First-principles data

crystal, symmetry, case, theory, remark, result, experiment
monoclinic Al2Cd3P4, C2/c, -, AM05, -, hole mass (harmonic mean over directions) 0.249 m_e, -
monoclinic HfVS2Se2, C2/m, -, SCAN+rVV10, -, calculated band gap 0.0 eV, -
rhombohedral Ta2WSi2C5, R3m, on the lattice of WTi2Si2C5, r2SCAN, -, mean distance to the nearest neighbour 1.949 Å; mean distance from the Ta site to its 4 nearest neighbours 2.044 Å, -
rhombohedral ZnBe3Te3S, R3m, Cm order with 50% unlike pairs, HSE06, -, volume 22 Å³ per atom, -
C20H8Se2, P21/c, -, r²SCAN+D3(BJ)-ATM, -, calculated band gap 2.0 eV, -
monoclinic Zn4Au2Sc3, C2/m, -, PBEsol, -, density of states within about 0.2 eV of the Fermi level 0.596 states/eV per atom, -
trigonal Zn4HgCdS6, P3m1, -, PET-OMAD-S+D3(BJ) (machine-learned potential), -, elastic constant C44 20.82 GPa; Poisson's ratio (Hill average) 0.348; longitudinal speed of sound in a polycrystal 4.521 km/s; transverse speed of sound in a polycrystal 2.183 km/s; elastic Debye temperature 267.2 K, -
monoclinic Mg4Pb6Se4TeS5, Pm, -, r2SCAN, -, energy of formation -0.9 eV per atom, -
rhombohedral Ga3AlO6, R3, +3% biaxial strain in the (0001) plane, GFN1-xTB (tight binding), -, volume 11 Å³ per atom, -
tetragonal GaBN2, P-4m2, -, SCAN, -, hole mass (harmonic mean over directions) 0.531 m_e, -
monoclinic Si2CO6, C2, +1.5% biaxial strain in the (001) plane, PET-OMat-S (machine-learned potential), -, volume 11 Å³ per atom, -
monoclinic C20H14S2, P2_1/c, at 2 GPa, r²SCAN+D3(BJ), -, mean electron mass 1.47 electron masses, -
AgScSe2, P3m1, -, PBEsol, without LO-TO splitting, top optical phonon 260 cm⁻¹, -
tetragonal CuAg2NTe4, P-42_1m, -, WC, doubtful: it includes the strain energy of another functional's geometry, energy relative to the I-4 order 4.653 meV/atom, -
orthorhombic Cu2CeLa3O8, Amm2, -, PBEsol, -, longest distance from Ce to its first shell of neighbours 2.257 Å, -
tetragonal Ti2SrEuO6, I-42m, at 4 GPa, r2SCAN, -, net moment 0.7 μB per atom, -
Mo2TiSiC4, P3m1, -, PET-MAD-S 1.6 (machine-learned potential), -, energy of formation 0.1 eV per atom, -
CuAu-type copper thiogallate, -, -, PET-OMat-S (machine-learned potential), -, bulk modulus 77 GPa, CuGaS2 (I-42d): bulk modulus = 96 GPa
orthorhombic C2H6Br5SeTa, Cmc2_1, "+1.6% biaxial strain in the (100) plane, other dimensions held", mBEEF, -, calculated smallest direct gap 2.320 eV, -
tetragonal AlIn2P2As, I4/mmm, -, BEEF-vdW, -, energy of formation 0.0 eV per atom, -
MgZnTiO4, Cm, -, PBEsol, -, volume 12 Å³ per atom, -
tetragonal Co4NbHf5, P4/mmm, -, PBEsol, -, net moment 0.1 μB per atom, -
cubic Fe3Ta, Fm-3m, -, OFR2, -, energy of formation -0.1 eV per atom, -
orthorhombic VNaF3, Imma, -, HSE06, -, calculated band gap 2.6 eV, -